Simulation summary

crystal  symmetry  system  experiment  functional  remark  result
Ca2TaP3O12  Fddd, no. 70  ion: Mn2+  -  r2SCAN+U, scaled to measurement  -  photoluminescence (PL) emission energy of divalent manganese from r2SCAN with a Hubbard U correction 2.20 eV
Bi2Te2S  R-3m, no. 166  -  band gap 0.22 eV (polycrystal, from the Seebeck coefficient against temperature), density 7.3 g/cm³ (tetradymite)  HSE06+D3  -  theoretical minimum vertical gap between the valence and conduction bands 0.44 eV; ρ 7.94 g/cc
Al2GeTe  I-42d  (211) surface  -  r2SCAN+rVV10  -  surface energy γ 0.85 J/m^2
TlCuGaO4  P21/m  -  -  r2SCAN  -  theoretical energy band gap 0.00 eV
ThAl2CaO6  Pmc2_1, no. 26  -  -  r2SCAN  -  incompressibility 196 GPa
α-V2Zn3O8  -  -  -  r2SCAN  -  heat of formation -2.15 eV per atom
AuBe7Si  P-3m1  (0001) surface, another cut  -  r2SCAN  -  surface energy γ 0.37 J/m^2
Mg2Ti3O8  P63mc  -  -  HSE06  -  theoretical minimum vertical gap between the valence and conduction bands 4.51 eV
Ga5Li3N6  Cm, no. 8  -  -  HSE06  -  theoretical minimum vertical gap between the valence and conduction bands 2.84 eV; ρ 5.14 g/cc
Pt21Ru3Tm8  Fm-3m, no. 225  -  -  r2SCAN  4f moments left out; the magnetic order is undecided  net magnetization 0.04 Bohr magnetons per atom
ordered Ge0.5Si0.5Se2  P2_1, no. 4  -  -  r2SCAN+D4  -  incompressibility 15 GPa
AlZn2  P-3m1, no. 164  -  -  PBEsol  -  net magnetization 0.00 Bohr magnetons per atom
Ga3Pt9Er2(110) slab  Cmcm, no. 63  -  -  RPBE  -  DFT-RPBE adsorption energy Ead of molecularly adsorbed CO2 -0.30 eV
SrI2  P4_2/mnm, no. 136  -  SrI2 (Pbca): formation enthalpy -135.5 kcal/mol, or -1.959 eV/atom (298 K)  HSE06  -  heat of formation -1.88 eV per atom
CsHf4N5  R-3m  -  -  r2SCAN  -  ρ 11.05 g/cc; E_hull (compound itself excluded from the hull) 74 meV per atom; cohesive energy of the solid 6.63 eV per atom; electronic DOS g(EF) 0.17 per eV per atom
LiCsTe(001) slab  P4/nmm, no. 129  -  -  band alignment in G0W0 (on r2SCAN's bands)  -  ionization energy (G0W0) 3.72 eV; E_vac − E_CBM (G0W0, most stable face) -0.19 eV
SnCaTe2  Fd-3m, no. 227  H_{i} defect  -  the study of a defect (r2SCAN+rVV10, against HSE06's band edges)  -  defect formation enthalpy at mid-gap EF under the growth conditions most favourable to the defect 1.68 eV
ZnSnN2  P-4m2  -  -  r2SCAN  -  shear modulus G 71 GPa; Young's modulus of elasticity 185 GPa
W4Ti(107) slab  I4/mmm, no. 139  -  -  r2SCAN  -  surface energy γ 3.31 J/m^2
CuNO3  R-3c, no. 167  -  -  r2SCAN+U+rVV10  -  net magnetization 0.00 Bohr magnetons per atom
ordered Sc0.1Al0.9N(11-20) slab  P3m1, no. 156  -  -  r2SCAN  -  surface energy γ 2.34 J/m^2
Ta3HfN6(30-1) slab  P2_1/m, no. 11  -  -  r2SCAN  -  surface energy γ 1.09 J/m^2
Ge16IF31  P1, no. 1  -  -  r2SCAN+D4  -  net magnetization 0.00 Bohr magnetons per atom
Ac2Si2Se7  P21/c  -  -  r2SCAN  -  ρ 5.30 g/cc; E_hull (compound itself excluded from the hull) 29 meV per atom; cohesive energy of the solid 4.46 eV per atom